DFT results

- ordered In$_{0.5}$Ga$_{0.5}$Te (space group R-3m, rhombohedral): PET-OMat-S (machine-learned potential) cell volume per atom 28.8 Å³ per atom
- SiO$_{2}$ (space group I4$_{1}$/amd, tetragonal): PET-OMat-S (machine-learned potential) cell volume per atom 8.8 Å³ per atom [expt.: SiO2 (P3221): volume = 13.03 Å³/atom (diffraction)]
- GaIn$_{2}$Se$_{2}$S (space group Cm, monoclinic): PBE+D3(BJ) cell volume per atom 26.8 Å³ per atom
- Cu$_{4}$NaO$_{4}$ (space group P-3m1, trigonal): PBE cell volume per atom 13.1 Å³ per atom
- Co$_{3}$Ti$_{3}$Si$_{2}$Ge (space group P-6, hexagonal): PBE cell volume per atom 13.2 Å³ per atom
- YPtGa (space group P-62m): r2SCAN cell volume per atom 19.5 Å³ per atom
- ordered RuGe$_{0.5}$Si$_{0.5}$ (space group P4/mmm, tetragonal): PET-OMat-S (machine-learned potential) cell volume per atom 13.3 Å³ per atom
- BiGa$_{2}$Sb (space group P4mm, tetragonal): PBE cell volume per atom 26.8 Å³ per atom
- MoCr$_{2}$Si (space group Ama2, orthorhombic): MACE-MPA-0 (machine-learned potential) cell volume per atom 12.6 Å³ per atom
- Rh$_{3}$Ni$_{2}$Y (space group Cmmm, orthorhombic): rSCAN cell volume per atom 15.3 Å³ per atom
- ZrGeSi4N8 (space group Pm): GFN1-xTB (tight binding) cell volume per atom 12.0 Å³ per atom
- In5AlP6 (space group Pm): PET-OMat-S (machine-learned potential) cell volume per atom 25.4 Å³ per atom